Task: estimate the DFT (LDA) result for HfN (space group P6₃/mmc, #194).
Answer: bulk modulus 298 GPa
In the lab, HfN (Fm-3m) shows a bulk modulus of 260 GPa.

Task: estimate the MACE-MPA-0 (machine-learned potential) result for Ni₃RuSi₈ (space group R3̄m, #166).
Answer: bulk modulus 158 GPa

Task: estimate the PET-OMat-S (machine-learned potential) result for LiRb₂Te₃ (space group Cmcm, #63).
Answer: bulk modulus 13 GPa

Q: What does SevenNet-l3i5 (machine-learned potential) give for Cd2SeTe (space group P2)?
A: The bulk modulus is 46 GPa.

Task: estimate the PET-OMAD-S (machine-learned potential) result for AlGa₂In₃P₆ (space group C222, #21) (cell parameters taken from In₃Ga₂AlAs₆).
Answer: bulk modulus 42 GPa

Q: What does SevenNet-l3i5 (machine-learned potential) give for FeCo (space group Pm3̄m, #221)?
A: The bulk modulus is 67 GPa.
When it is measured, the bulk modulus is 188 GPa (300 K).

Task: estimate the PET-MAD-S 1.6 (machine-learned potential) result for Ga₂AsCl (space group Pmn2₁, #31).
Answer: bulk modulus 30 GPa

Q: What does EAM (force field) give for PtFe₇ (space group Im3̄m, #229)?
A: The bulk modulus is 206 GPa.

Task: estimate the DFT (r2SCAN) result for antifluorite Mg₂Ge (cell parameters taken from Mg₂Si).
Answer: bulk modulus 60 GPa
Measurements on unstrained Mg2Ge (Fm-3m) find a bulk modulus of 54.6 GPa (single crystal, from measured single-crystal elastic constants).

Q: What does PET-MAD-S 1.6 (machine-learned potential) give for HgAc₄LiGe₂ (space group R3̄m, #166)?
A: The bulk modulus is 44 GPa.

Q: What does PET-OMAD-S (machine-learned potential) give for B₆P₅As (space group Cm, #8)?
A: The bulk modulus is 155 GPa.

Task: estimate the SCAN result for fcc Pt.
Answer: bulk modulus 295 GPa
In the lab, it shows a bulk modulus of 282.7 GPa (fcc, 298 K, derived from single-crystal elastic constants).